1. Au2In (space group Pnma): PET-OMat-S (machine-learned potential) volume 19.9 Å³ per atom
2. AgAlPbSe4 (space group I-4): HSE06 hybrid DFT volume 28.6 Å³ per atom
3. Bi$_{2}$SbZr$_{3}$ (space group #63): DFT (PBEsol) volume 23.9 Å³ per atom
4. Hf2PdNiSi4 (space group Pm): PET-OMat-S (machine-learned potential) volume 15.7 Å³ per atom
5. Ag$_{3}$AlGa$_{2}$S$_{6}$ (space group #159), uniaxial strain ε = +1.6% along [11-20]: r2SCAN meta-GGA volume 18.8 Å³ per atom
6. MgSnZn2O4 (space group Pmm2): MACE-MPA-0 (machine-learned potential) volume 14.7 Å³ per atom
7. HfN$_{5}$Ti$_{4}$ (space group #71), uniaxial strain ε = +0.5% along [010]: r2SCAN meta-GGA volume 10.0 Å³ per atom
8. Al$_{4}$Co$_{5}$Ga (space group #123): r2SCAN meta-GGA volume 11.3 Å³ per atom
9. AuBa$_{2}$P (space group #160): HSE06 hybrid DFT volume 37.6 Å³ per atom
10. SZr (space group #186): DFT-LDA volume 20.4 Å³ per atom; vs measured: SZr (P4/nmm): volume 19.88 Å³/atom (diffraction)
11. Pd$_{5}$Zn (space group #12): PET-OMat-S (machine-learned potential) volume 15.1 Å³ per atom
12. Cd$_{4}$GeSTe$_{4}$ (space group #107): r2SCAN meta-GGA volume 27.9 Å³ per atom
13. LiBa2CuAs2 (space group P-6m2): DFT (PBEsol) volume 25.3 Å³ per atom
14. MgO$_{12}$Sr$_{3}$Zr$_{4}$ (space group #111): SevenNet-l3i5 (machine-learned potential) volume 13.9 Å³ per atom
15. C2H4N4 (space group P21/c), at 1 GPa: r2SCAN+D3(BJ) volume 9.6 Å³ per atom; vs measured: C2H4N4 (P21/c) at ambient pressure: volume 8.89 Å³/atom (293 K, diffraction)
16. tetragonal NbO$_{4}$Y (space group #88), at 2 GPa: HSE06 hybrid DFT volume 12.1 Å³ per atom; vs measured: NbO4Y (C2/c) at ambient pressure: volume 12.36 Å³/atom (diffraction)
17. As$_{3}$B$_{4}$N (space group #215): GFN1-xTB (tight binding) volume 11.3 Å³ per atom
18. Sc4PdPt2Ga (space group R-3m), +1.5% uniaxial strain along [0001]: SevenNet-0 (machine-learned potential) volume 18.5 Å³ per atom
19. MgPbSe$_{4}$Sn$_{2}$ (space group #10): r2SCAN meta-GGA volume 26.4 Å³ per atom
20. CsCu$_{2}$F$_{6}$Rb (space group #97), at 4 GPa: r2SCAN meta-GGA volume 13.8 Å³ per atom
21. Cd$_{2}$MgSSe$_{2}$ (space group #164): DFT (PBEsol) volume 20.8 Å³ per atom
22. double perovskite AlO$_{6}$Sr$_{2}$Ta, uniaxial strain ε = -2% along [110]: r2SCAN meta-GGA volume 11.7 Å³ per atom
23. VPtPdCu (space group F-43m): MACE-MPA-0 (machine-learned potential) volume 14.2 Å³ per atom
24. Cu$_{2}$IrNi (space group #139): DFT (PBEsol) volume 11.9 Å³ per atom
25. tetragonal SrSnO3 (space group I4/mcm), -1.5% biaxial strain in the (001) plane: r2SCAN meta-GGA volume 13.1 Å³ per atom; vs measured: unstrained SrSnO3 (Pnma): volume 13.07 Å³/atom (diffraction)
26. B$_{3}$ReU (space group #194), (0001) in-plane biaxial strain of +1.2%: SevenNet-l3i5 (machine-learned potential) volume 11.6 Å³ per atom; vs measured: unstrained B3ReU (P63/mmc): volume 11.40 Å³/atom (diffraction)
27. CrS (space group #194), (0001) in-plane biaxial strain of +1.2%: r2SCAN meta-GGA volume 15.6 Å³ per atom; vs measured: unstrained CrS (P63/mmc): volume 14.81 Å³/atom (diffraction)
28. Ta2Mo2CN3 (space group P3m1): PET-MAD-S 1.6 (machine-learned potential) volume 10.6 Å³ per atom
29. Au$_{3}$In$_{4}$Ni$_{5}$ (space group #156): DFT (PBEsol) volume 15.3 Å³ per atom
30. Al$_{3}$Au$_{5}$ (space group #65): PET-OMat-S (machine-learned potential) (remark: doubtful: it relaxed to a cell whose proportions differ from the given one's by over 8%) volume 16.9 Å³ per atom
31. Ag$_{3}$Al$_{2}$Sr (space group #191), uniaxial strain ε = -3% along [0001]: DFT (PBEsol) volume 20.1 Å³ per atom
32. Cl$_{6}$KV (space group #216), uniaxial strain ε = -1% along [111]: SevenNet-0 (machine-learned potential) volume 30.7 Å³ per atom